Simulation summary

formula & space group & measured & functional & result \\
\hline
K$_{4}$ZnAs$_{2}$ & R$\bar{3}$m & a = 5.753, c = 26.866 Å (293 K, diffraction structure refinement) & DFT (PBE) & D$_{calc}$ 2.350 g/cm^3; mean nearest-neighbour distance 2.940 Å; lattice parameter along the a axis 5.789 Å; length of lattice vector c 27.14 Å; mean shortest distance from As to any other atom 2.320 Å \\
Ge5C7 & Cm & - & DFT (r2SCAN) & D$_{calc}$ 5.030 g/cm^3; mean nearest-neighbour distance 1.758 Å; lattice parameter along the a axis 13.47 Å; lattice parameter b 2.853 Å; length of lattice vector c 7.813 Å; conventional unit cell angle β 100.4 degrees \\
Sn$_{2}$SiHfO$_{8}$ & Pmmm & - & DFT (PBEsol) & D$_{calc}$ 7.012 g/cm^3; mean nearest-neighbour distance 1.959 Å; lattice parameter along the a axis 3.087 Å; lattice parameter b 6.588 Å; length of lattice vector c 6.660 Å; average distance from Sn to its 6 nearest neighbors 2.062 Å \\
HfZrCl8 & P2 & - & PBE+D3(BJ) & D$_{calc}$ 3.352 g/cm^3; mean nearest-neighbour distance 2.386 Å; lattice parameter along the a axis 6.193 Å; lattice parameter b 7.395 Å; length of lattice vector c 6.315 Å; conventional unit cell angle β 108.6 degrees \\
In$_{3}$GaO$_{6}$ & R3 & - & DFT (PBE) & D$_{calc}$ 6.849 g/cm^3; mean nearest-neighbour distance 2.074 Å; lattice parameter along the a axis 5.449 Å; length of lattice vector c 14.43 Å; average distance from Ga to its 6 nearest neighbors 2.053 Å; average distance from In to its 6 nearest neighbors 2.217 Å \\
Sc$_{4}$AlRu$_{3}$ & Im$\bar{3}$m & - & DFT (PBEsol) & D$_{calc}$ 6.409 g/cm^3; mean nearest-neighbour distance 2.779 Å; lattice parameter along the a axis 6.417 Å; average distance from Ru to its 8 nearest neighbors 2.779 Å; average distance from Al to its 8 nearest neighbors 2.779 Å \\
SnGe$_{2}$S$_{6}$ & C2 & - & DFT (r2SCAN) & D$_{calc}$ 3.394 g/cm^3; mean nearest-neighbour distance 2.246 Å; lattice parameter along the a axis 10.87 Å; lattice parameter b 5.801 Å; length of lattice vector c 7.086 Å; conventional unit cell angle β 91.56 degrees \\
Te2TiO6 & P21/c & - & DFT (PBEsol) & D$_{calc}$ 4.567 g/cm^3; mean nearest-neighbour distance 1.902 Å; lattice parameter along the a axis 5.375 Å; lattice parameter b 6.874 Å; length of lattice vector c 9.438 Å; conventional unit cell angle β 123.7 degrees \\